Calculated properties

PBE gives the (11-20) surface of wurtzite CdS (P63mc) (6.2 Å film) an ionization potential of 6.06 eV. Measurements on CdS (P63mc) find an ionisation energy of 7.21 eV. PBE gives a (110) film of BSb (about 8 Å thick) an ionization potential of 4.79 eV. HSE06@PBE predicts that a 2D slab of 3R-MoS₂ (1-layer-thick film) (remark: doubtful: the step to a band edge, which was taken from another method's bands, may not hold here) has an ionization potential of 6.11 eV. When MoS2 (2H monolayer, P63/mmc) is measured, the ionisation energy is 6.02 eV (monolayer, UPS). RPBE gives the trigonal Cd₂BaP₂(101̄1) surface (P3̄m1, no. 164) (3.4 Å thick film) an ionization potential of 3.75 eV. r2SCAN+D4 predicts that the rhombohedral MgCaLi₄Si₂(112̄0) surface (R3m, no. 160) (6.7 Å thick film) has an ionization potential of 3.53 eV. PBEsol predicts that the (001) surface of MnWO4 (P2/c) (7.5 Å film) has an ionization potential of 5.26 eV. HSEsol gives a 2D slab of rhombohedral Sb₂S₃ (R3̄m, no. 166) (1-layer-thick film) an ionization potential of 6.21 eV. WC predicts that a sheet of MoTe2 has an ionization potential of 5.00 eV. PBE predicts that the orthorhombic NaKSe(001) surface (Pnma, no. 62) (8.8 Å thick film) has an ionization potential of 3.33 eV. PBE+D2 predicts that a 2D slab of rhombohedral Zn₂PBr (R3m, no. 160) (1-layer-thick film) (remark: doubtful) has an ionization potential of 4.10 eV. MS2 gives the rutile-type SiO₂(100) surface (10.5 Å thick film) an ionization potential of 8.85 eV. Experimentally, SiO2 (amorphous) has an ionisation energy of 9.4 eV. HSE06 predicts that a 2D slab of ScCl₃ has an ionization potential of 9.17 eV. PBEsol predicts that the monoclinic Al₆P₃Sb₂As(100) surface (C2, no. 5) (18.4 Å thick film) has an ionization potential of 5.22 eV. HSE06 predicts that a 2D slab of rhombohedral BiI₃ (1-layer-thick film) (remark: doubtful: the k-points may have missed a band edge, or a crossing of bands) has an ionization potential of 7.08 eV. Experiment gives BiI3 (R-3) an ionisation energy of 6 eV (film, ultraviolet photoelectron spectroscopy). PBEsol predicts that the (001) surface of PbF2 (P41212) (10.0 Å film) has an ionization potential of 6.29 eV. PBE+D3(BJ) gives a 2D slab of monoclinic SbPO₄ (P2₁/m, no. 11) (2 ML) an ionization potential of 6.48 eV. BLYP predicts that the monoclinic Bi₃SbS₂Te₄(010) surface (Cm, no. 8) (8.4 Å thick film) has an ionization potential of 4.25 eV. LDA predicts that a 2D slab of MnP₂SnSe₆ has an ionization potential of 4.94 eV. PBE gives the rhombohedral Ga₅P₂As₃(112̄0) surface (R3m, no. 160) (5.9 Å thick film) an ionization potential of 5.03 eV. HSE06+D3(BJ) predicts that a 2D slab of 4H-GaSe (2 ML) has an ionization potential of 5.94 eV. As measured, GaSe (P-6m2) has an ionisation energy of 5.4 eV (ultraviolet photoemission in ultrahigh vacuum). HSEsol predicts that a sheet of 4H-SnS2 (P63mc) (4 layers) (remark: doubtful) has an ionization potential of 7.22 eV. In experiments on SnS2 (P-3m1), the ionisation energy is 6.44 eV (single crystal, 300 K, slight surface contamination, possible band bending, XPS). PBEsol predicts that the monoclinic HfO₂(010) surface (10.3 Å thick film) has an ionization potential of 3.66 eV. PBEsol predicts that the (11-20) surface of Zn5S2Se2Te (R3m) (6.0 Å film) has an ionization potential of 5.66 eV. PBEsol predicts that the trigonal ZnCdO₂(112̄0) surface (P3m1, no. 156) (6.8 Å thick film) has an ionization potential of 5.86 eV.